PBEsol predicts that Cd2Zn3S2Te3 [R3m] ((0001) biaxial strain, ε = +2.4%) (remark: without LO-TO splitting) has a top zone-centre optical mode of 306 1/cm. r2SCAN predicts that Al5N2P3 [R3m] (-2.4% strain along [11-20], no Poisson relaxation) has a wavenumber of the lowest-lying optical phonon at the Brillouin zone centre (negative if imaginary) of 77.14 1/cm. MACE-MPA-0+D3(BJ) (machine-learned potential) predicts that BaB2HfO6 [R-3] (+2% strain along [11-20], no Poisson relaxation) (remark: without LO-TO splitting) has a top zone-centre optical mode of 1189 1/cm. HISS gives PtCoO2 [R-3m] ((10-10) biaxial strain, ε = +3%) an electronic DOS in a window of about ±0.2 eV centered on the Fermi energy of 0.053 states/eV per atom, a strain energy of 34.19 meV per atom and an average in-plane normal stress (+ tensile, − compressive) of 17.61 GPa. Experimentally, InS (Pnnm) has a formation enthalpy of -0.7157 eV/atom (298.15 K). LDA gives orthorhombic InS [Pnnm] a formation energy of -0.65 eV/atom. r2SCAN gives Ni2CuAl3 [Cmmm] (pressurized to 20 GPa) a unit-cell parameter a of 3.939 Å, a lattice parameter b of 11.83 Å, a c lattice constant of 2.818 Å, a crystallographic density Dx of 6.623 g/cm3, a mean NN distance of 2.404 Å and a shortest bond length from Al to its first coordination sphere of 2.397 Å. When Rb3BAs2 (C2/c) at ambient pressure is measured, the volume is 34.62 Å³/atom (diffraction). PET-MAD-S 1.6 (machine-learned potential) predicts that Rb3BAs2 [C2/c] (pressurized to 4.5 GPa) has a mean atomic volume of 29.2 Å3/atom. PBEsol gives RhGa2 [I4/mcm] a VRH shear modulus G of 44.46 GPa, a Hill Young's modulus EH of 118.9 GPa, an elastic stiffness constant C11 of 155.2 GPa, an elastic stiffness constant C12 of 124.9 GPa, an elastic stiffness constant C13 of 74.64 GPa and an elastic stiffness constant C33 of 235.6 GPa. optPBE-vdW gives VP [I4_1md] a wavenumber of the lowest-lying optical phonon at the Brillouin zone centre (negative if imaginary) of 218.6 1/cm. LDA gives K2TlAsI6 [R3] an effective mass of electrons of 0.33 m0. r2SCAN+rVV10+SOC gives Na3Hg2In3Te8 [P-4] a computed direct band gap of 0.666 eV. PBEsol gives Cd2AsCl [I-42d] an elastic stiffness constant C33 of 54.99 GPa, an elastic stiffness constant C44 of 13.60 GPa and a Poisson's ratio νH in the Hill approximation of 0.390.